Calculated properties

Crystal, Symmetry, Case, Theory, Remark, Result, experimental value
SnPb4SeTe4, I4/mmm, -, r2SCAN, -, calculated smallest direct gap 0.633 eV, -
orpiment (As2S3), -, "-3.6% strain along [001], no Poisson relaxation", GW (G0W0@HSE06), -, calculated smallest direct gap 3.164 eV, "unstrained As2S3 (phase not stated): smallest direct gap = 2.9 eV (single crystal, optical absorption and reflectivity)"
RbCdCl2Br, P4/mmm, "+2% strain along [001], no Poisson relaxation", HSE06, -, "calculated smallest direct gap 3.149 eV; hole mass (harmonic mean over directions) 0.583 m_e; energy relative to the unstrained cell 1.582 meV/atom; uniaxial stress, positive in tension 0.933 GPa", -
Li2Ga2SiS6, Cc, -, HSE06, -, calculated smallest direct gap 3.658 eV; shear modulus (Hill average) 21.73 GPa; Young's modulus (Hill average) 53.51 GPa; Poisson's ratio (Hill average) 0.231; longitudinal speed of sound in a polycrystal 4.793 km/s; transverse speed of sound in a polycrystal 2.834 km/s, -
K2LiRhF6, Fm-3m, -, r2SCAN, -, calculated smallest direct gap 2.518 eV, -
TiCoBi, F-43m, on the lattice of TiCoSb, PBEsol, -, calculated smallest direct gap 1.774 eV, -
Al4Se4BrClI2, P1, on the lattice of Al4Te4BrClI2, HSE06+D3, -, calculated smallest direct gap 2.781 eV, -
ordered WS0.75Se1.25, Pm, -1.6% (001) biaxial strain, r2SCAN+D3(BJ), -, calculated smallest direct gap 1.353 eV, -
moganite (SiO2), -, -1.5% [100] uniaxial strain, DD-r2SCANH, -, calculated smallest direct gap 10.58 eV, "unstrained SiO2 (P42/mnm): optical gap = 8.75 eV (single crystal, 290 K, optical absorption threshold)"
LiTaS3, Pnma, +2% (010) biaxial strain, CAM-B3LYP, -, calculated smallest direct gap 4.352 eV, -
C5H13Cl3N2Cd, P21, same cell size and shape as C5H13Cl3N2Zn, HSE06+D3, -, calculated smallest direct gap 6.004 eV; hole mass (harmonic mean over directions) 2.746 m_e, -
ordered Zn0.5Hg0.5S0.5Se0.5, P3m1, -, LDA, doubtful: the gap is so narrow that the bands may be crossed or inverted, calculated smallest direct gap 0.136 eV, -